DFT results

## HfZrN2Cl2 (space group R3m, No. 160)
DFT-r2SCAN results
shear modulus: 19 GPa
Young's modulus: 49 GPa

## Si7C7H4 (space group Amm2, No. 38)
r²SCAN+rVV10 results
formation energy: -0.25 eV atom⁻¹

## Ti3Ru2Ag2 (space group I4/mmm, No. 139)
DFT-r2SCAN results
formation energy: -0.41 eV atom⁻¹

## Cd2SiS4 (space group Pnma, No. 62)
G0W0@r²SCAN (with r²SCAN's spin-orbit coupling added) results
calculated direct QP gap (G₀W₀+SOC): 3.10 eV
calculated E_g,dir − E_g (G0W0+SOC): 0.00 eV

## (210) Ti3PtN surface (space group Pm-3m, No. 221)
DFT-r2SCAN results
surface energy γ: 2.54 J m-2

## (131) TaMo4Ga surface (space group Cmmm, No. 65)
DFT-r2SCAN results
work function Φ: 4.73 eV

## Al2CmN3 (space group Cmc21)
DFT-r2SCAN results
formation energy: -1.53 eV atom⁻¹

## BeGeAs2 (space group Pna21)
G0W0 with spin-orbit coupling results
calculated VBM–CBM gap: 1.22 eV

## Ba4Pt2HfTiO12 (space group P6_3mc, No. 186)
DFT-HSE06 results
calculated lowest direct bandgap: 3.88 eV
calculated SOC-corrected band gap: 3.66 eV

## Sc3AlO6 (space group R-3, No. 148), Ru_i defect
the study of a defect (r²SCAN, against HSE06's band edges) results
E_form (mid-gap Fermi level, growth conditions favoring the defect): 4.32 eV
mid-gap formation enthalpy ΔH_f of the Ru interstitial (Δμ_Ru = 0 relative to the element): 4.32 eV

## Ge4As2Te7 (space group R3m)
rev-vdW-DF2 results
calculated VBM–CBM gap: 0.19 eV

## Ag2Au3Sc5O10 (space group C2/m, No. 12)
DFT-r2SCAN results
Young's modulus: 119 GPa

## Gd2Mo3O12 (space group P-421m)
DFT-r2SCAN results
V/N: 17.4 Å3/atom
experiment: Gd2Mo3O12 (C2/c): volume = 13.74 Å³/atom (300 K, diffraction)

## RbNa2Al4Ti6N13 (space group P-3m1, No. 164)
r²SCAN+rVV10 results
surface area fraction of the dominant form on the equilibrium crystal shape: 65 %
degree of elongation of the equilibrium particle shape: 1
equilibrium morphology sphericity: 0.69
5 nm particle formation energy: -1.377 eV atom⁻¹

## (10-10) Sc3Ni7B2 surface (space group P6_3/mmc, No. 194), spin-paired calculation
DFT-PBEsol results
surface energy γ: 2.22 J m-2

## GeS2 (space group P4_2/nmc, No. 137), H_i defect
the study of a defect (r²SCAN+rVV10, against HSE06's band edges, with one trapped carrier's self-interaction removed) results
E_form (mid-gap Fermi level, growth conditions favoring the defect): 1.11 eV